{"compound": "In3Al3N4As2", "space_group": "P3m1", "system": "-0.75% biaxial strain in the (0001) plane", "method": "DFT-r2SCAN", "εzz (z normal to the (0001) plane) [%]": 0.517}
{"compound": "quartz (SiO2)", "space_group": "No. 154", "system": "uniaxially strained by -1% along [0001]", "method": "DFT-PBEsol", "volume [Å³ per atom]": 13, "observed": "unstrained SiO2 (P3221): volume 13.03 Å³/atom (diffraction)"}
{"compound": "Ta2NbBiO10", "space_group": "No. 38", "method": "DFT-PBE", "mass density [g/cm^3]": 5.394, "average nearest-neighbour interatomic distance [Å]": 1.903, "a [Å]": 7.254, "b-axis length [Å]": 7.238, "length of lattice vector c [Å]": 9.660, "average distance from the Bi site to its 3 nearest neighbors [Å]": 2.035}
{"compound": "tetragonal perovskite BaTiO3", "system": "-1.5% (100) biaxial strain", "method": "DFT (LDA)", "volume [Å³ per atom]": 12, "observed": "unstrained BaTiO3 (P4mm): volume 12.81 Å³/atom (298 K, diffraction)"}
{"compound": "ordered Cd0.5Zn0.5Ga2O4", "space_group": "No. 12", "method": "PBE+D3(BJ)", "remark": "doubtful", "hole conductivity effective mass (directional harmonic mean) [mₑ]": 1.640}
{"compound": "wurtzite ZnS", "system": "wurtzite starting geometry", "method": "Stillinger-Weber (force field)", "relative energy vs. the P63mc polymorph [meV per atom]": 0.00}
{"compound": "L12 NiAu3", "method": "DFT-PBEsol", "a [Å]": 3.970, "mass density [g/cm^3]": 17.24, "average nearest-neighbour interatomic distance [Å]": 2.807}
{"compound": "InTe", "space_group": "No. 58", "method": "MACE-MPA-0 (machine-learned potential)", "remark": "doubtful: it relaxed to a cell whose proportions differ from the given one's by over 8%; without LO-TO splitting", "ω_max(Γ) [cm-1]": 178}
{"compound": "ordered Ba0.75Sr0.25SnO3", "space_group": "No. 25", "system": "uniaxial strain ∥ [100]: +2.4%, transverse dimensions constant", "method": "DFT-PBEsol", "ΔE vs. the undeformed cell [meV per atom]": 6.271, "applied uniaxial stress (σ > 0 for tension) [GPa]": 6.164}
{"compound": "Cu5In3", "space_group": "No. 187", "method": "SevenNet-0 (machine-learned potential)", "volume [Å³ per atom]": 16}
{"compound": "In2SbAlN4", "space_group": "No. 82", "system": "at the lattice parameters of In2GaAlN4", "method": "DFT-r2SCAN", "density of states within about 0.2 eV of the Fermi energy [states/eV per atom]": 0.148}
{"compound": "GeSiC2", "space_group": "R3m", "method": "DFT-PBEsol", "theoretical electronic band gap [eV]": 1.3}